Simulation summary

formula	symmetry	case	functional	remark	result	experiment
TiSiC2	P3m1, #156	P3m1 order with 38% unlike pairs	GGA-PBEsol	-	calculated density 3.571 g/cm³; mean NN distance 1.932 Å; lattice constant a 3.184 Å; cell length c 21.18 Å	-
CuAlTi2O6	R3, #146	-2.25% biaxial strain in the (0001) plane, other dimensions held	GGA-PBEsol	-	lowest ω_opt(Γ) (< 0 if imaginary) 113.2 1/cm	-
Co3Ni4Cu	P4mm, #99	-2% uniaxial strain along [100]	PET-OMat-S (machine-learned potential)	-	total energy per atom referenced to zero strain 3.624 meV/atom; axial stress under uniaxial loading (tensile positive) -5.511 GPa	-
2H-SiC	P6_3mc, #186	-0.5% biaxial strain in the (0001) plane	GGA-PBE	-	average volume per atom 10.4 Å^3/atom	unstrained SiC (P63mc): volume 10.34 Å³/atom (diffraction)
Al4P3As	Amm2	-3.6% biaxial strain in the (001) plane, other dimensions held	PET-OMat-S (machine-learned potential)	-	lowest ω_opt(Γ) (< 0 if imaginary) 58.29 1/cm	-
Pt3In5Al	P3m1, #156	-	MACE-MPA-0 (machine-learned potential)	without LO-TO splitting	highest optical phonon frequency at Γ 207 1/cm	-
ordered InSe0.125S0.5Te0.375	Cmm2, #35	-1.5% uniaxial strain along [001]	GGA-PBEsol	-	longest In–neighbour distance in the first coordination sphere 4.226 Å; average lateral strain 0.326 %	-
Al3As2PO12	C2, #5	-1.6% uniaxial strain along [001]	GGA-PBE	-	total energy per atom referenced to zero strain 0.997 meV/atom; axial stress under uniaxial loading (tensile positive) -1.130 GPa	-
K5NaTe3	P-62m	-	r²SCAN	-	formation energy per atom -1.04 eV per atom	-
CuNbO3	R-3c, #167	-2% uniaxial strain along [11-20]	GGA-PBE	-	total energy per atom referenced to zero strain 1.664 meV/atom; axial stress under uniaxial loading (tensile positive) -2.228 GPa	-
Pb3HfSn2O9	Cmmm, #65	-	GGA-PBEsol	doubtful	electron band mass 0.30 m0	-
Sr2HfNbO6	P4/mmm, #123	-	r²SCAN	doubtful: it includes the strain energy of another functional's geometry	formation energy per atom -3.35 eV per atom	-
HfWTi2O8	Pmm2	-1.5% biaxial strain in the (001) plane	r²SCAN	-	DOS near E_F (about ±0.4 eV) 0.128 states/eV per atom	-
TaV2MoO6	R3, #146	-	CHGNet 0.3.0 (machine-learned potential)	doubtful: it relaxed to a cell whose proportions differ from the given one's by over 8%	lowest ω_opt(Γ) (< 0 if imaginary) 90.94 1/cm	-
B2 NiAl	-	-	GGA-PBEsol	-	DOS near E_F (about ±0.2 eV) 0.413 states/eV per atom; average Fermi velocity 7.027 10⁵ m/s	-
Cd2SSe	R3m	-	Stillinger-Weber (force field)	-	average volume per atom 26.2 Å^3/atom	-
ordered Ba0.5Ca0.5ZrO3	P4/mmm, #123	-	GGA-PBEsol	-	bulk modulus B 164 GPa	-
ScPO4	I-4	-	GGA-PBEsol	doubtful	polycrystalline longitudinal elastic wave velocity v_l 5.438 km/s	-
RuPdZn2	Pmm2, #25	-	DFT-LDA	-	lowest ω_opt(Γ) (< 0 if imaginary) 76.09 1/cm	-
TiCoIrAl	Pmmm, #47	+2% biaxial strain in the (010) plane, other dimensions held	GGA-PBE	-	mean NN distance 2.627 Å; shortest Al nearest-neighbour distance 2.627 Å; longest Al–neighbour distance in the first coordination sphere 2.897 Å	-
CoFeN2	P-4m2	+1.6% biaxial strain in the (001) plane	GGA-PBEsol	-	average volume per atom 9.3 Å^3/atom	-
PbFe4O7	C2/c, #15	-	r²SCAN	-	computed k-mesh bandgap (can be wider than the actual bandgap, values under 0.1 eV given as 0) 2.13 eV	-
Ge2CO6	C2	-	r²SCAN	without LO-TO splitting	highest optical phonon frequency at Γ 1071 1/cm	-
Li3P	P6/mmm	-	GGA-PBEsol	without LO-TO splitting	highest optical phonon frequency at Γ 550 1/cm	-